Calculated properties

1. Au2ZrAl in Fm-3m: r2SCAN calculated energy band gap 0.00 eV
2. Cs2Cu2TiSe4 in P42/mcm: HSE06 calculated energy band gap 2.23 eV
3. Ca2CdAs2 in Cm, #8: HSE06 calculated energy band gap 1.43 eV [measured: band gap = 1.0 eV (UV/vis absorption)]
4. BiInTe in Pnma, #62, start: r²SCAN: GW (G0W0@r2SCAN) calculated energy band gap 1.03 eV
5. Tl2Ag2GeTe4 in Fmm2, #42: HSE06 calculated energy band gap 0.79 eV
6. K3SnO3(NH2) in P-1, #2: r2SCAN calculated energy band gap 3.19 eV
7. K2NaGaP2 in Ibam, #72: G0W0 with spin-orbit coupling calculated energy band gap 2.47 eV
8. Ga7Rh8RuF48 in R-3, #148: r2SCAN0 calculated energy band gap 4.10 eV